DFT results

## hexagonal MoNbN2 [P-6m2, #187]
PET-MAD-S 1.6 (machine-learned potential) results
remark: without LO-TO splitting
highest optical phonon frequency at Γ: 630 cm⁻¹

## orthorhombic Sn3Ag7Au2 [Amm2, #38]
DFT-PBEsol results
enthalpy of formation: 0.05 eV/atom

## monoclinic As4SSe3I4 [Pm, #6], lattice fixed to that of Sb4SSe3I4
PBE+D3(BJ) results
effective mass of electrons: 0.28 m_0

## monoclinic Fe2BiSbO6 [Cm, #8], (100)-plane biaxial strain: -2%
DFT-PBE results
cell length a: 5.439 Å
b lattice parameter: 5.273 Å
length of lattice vector c: 9.738 Å
density ρ: 6.420 g cm⁻³
average nearest-neighbor distance: 1.958 Å
shortest Sb–neighbor distance in the first coordination shell: 2.053 Å

## monoclinic ordered MoS1.5Se0.5 [Cm, #8]
PBE+D3(BJ) results
calculated band gap: 0.71 eV
measured: MoS1.5Se0.5 (alloy, P63/mmc): optical gap = 1.79 eV (1 layer, photoluminescence)

## Sn4SeS3 [Pm]
LDA (VWN) results
mh* (harmonic average over directions): 0.344 m_0

## HfTiO4 [R-3m], on the lattice of HfZrO4
DFT-r2SCAN results
effective mass of electrons: 1.35 m_0

## NiBi2 [C2/m], -2.4% biaxial strain in the (001) plane, other dimensions held
DFT-PBE results
DOS near EF (about ±0.2 eV): 0.454 states/eV per atom
ΔE vs. the undeformed cell: 10.42 meV per atom
average in-plane normal stress (+ tensile, − compressive): -2.992 GPa

## trigonal ordered Mg0.25Zn0.75O [P3m1, #156], (0001)-plane biaxial strain: -0.8%
PBEsol+D3 results
mh* (harmonic average over directions): 0.683 m_0
ΔE vs. the undeformed cell: 1.200 meV per atom
average in-plane normal stress (+ tensile, − compressive): -1.892 GPa

## GaBiSnTe4, two-dimensional (2D) nanosheet
DFT-PBE results
remark: doubtful
work function Φ: 4.72 eV

## HfZrO4 [P21212]
LAK results
effective mass of electrons: 1.63 m_0

## monoclinic ScLaO3 [C2/m, #12]
rSCAN results
calculated band gap: 3.41 eV
measured: ScLaO3 (Pnma): band gap = 6.0 eV (onset of optical conductivity)